AlBr2I in #2, at 2 GPa by rVV10 (remark: without LO-TO splitting) => ω_max(Γ) 428 1/cm
intermetallic CdCuAg4 in #12 by r2SCAN+SOC => near-Fermi-level density of states (DOS, window half-width ≈ 0.2 eV) 0.262 states/eV per atom
Ge2Si2C in #160, +2.4% biaxial strain in the (0001) plane by HSE06 => near-Fermi-level density of states (DOS, window half-width ≈ 0.2 eV) 0.081 states/eV per atom, elastic strain energy 11.91 meV atom⁻¹, average in-plane stress (tensile positive) 4.547 GPa
potassium indium oxide KInO2 in #194 by PBE0 => volume per atom 14 Å³/atom
Sc2MnOs2Sn in P-3m1 by v2-sregTM => near-Fermi-level density of states (DOS, window half-width ≈ 0.2 eV) 0.261 states/eV per atom, spin polarization around the Fermi energy -32.63 %, maximum local spin moment 3.228 μ_B
Fe2Pd2Al in R-3m, on the lattice of Fe2Co2Al by PBEsol (remark: without LO-TO splitting) => ω_max(Γ) 418 1/cm
intermetallic TiCrRu5Ir in #38, at 16 GPa by r2SCAN => maximum distance from Cr to its first-shell neighbors 2.702 Å, volume strain εV -4.798 %
SnPb2MgSe2S2 in #10 by vdW-DF3-opt1 => formation energy from the elements -0.7 eV atom⁻¹
intermetallic SrPb2Bi in #123, -0.8% biaxial strain in the (110) plane by PBEsol => lattice parameter a 4.891 Å, lattice parameter c 5.066 Å, density 9.745 g/cm3, avg. NN distance rNN 3.433 Å, shortest Sr–X distance (X in the first shell) 3.433 Å, maximum distance from Sr to its first-shell neighbors 3.521 Å
NbV5Ir2 in P-4m2 by PBEsol => polycrystalline P-wave velocity 6.163 km s⁻¹, transverse sound velocity vt of the polycrystalline aggregate 3.348 km s⁻¹, Debye temperature ΘD from the average sound velocity 463.1 K
potassium tantalum selenide KTaSe2 in #187 by PBEsol => electron band mass 0.53 m0
Si3CGe2 in #119 by GFN1-xTB (tight binding) => frequency of the lowest Γ-point optical mode (negative values denote imaginary frequencies) 87.61 1/cm
AlB2-type VB2 by rSCAN => volume per atom 8 Å³/atom; vs experimental value: volume = 7.82 Å³/atom (diffraction)
Pt4InGa3Ge4 in P-43m by PBEsol => near-Fermi-level density of states (DOS, window half-width ≈ 0.4 eV) 0.319 states/eV per atom, Voigt–Reuss–Hill shear modulus 25.48 GPa, polycrystalline Young's modulus (Hill) 71.65 GPa, elastic stiffness c11 157.1 GPa, elastic stiffness c12 112.4 GPa, elastic stiffness c44 27.81 GPa
Nb4C2SnS in P-6m2 by r2SCAN => bulk resistivity at room temperature 25 micro-ohm cm
intermetallic Ni4Mn3Cu in #42 by r2SCAN+rVV10 (remark: doubtful: it includes the strain energy of another functional's geometry) => formation energy from the elements -0.1 eV atom⁻¹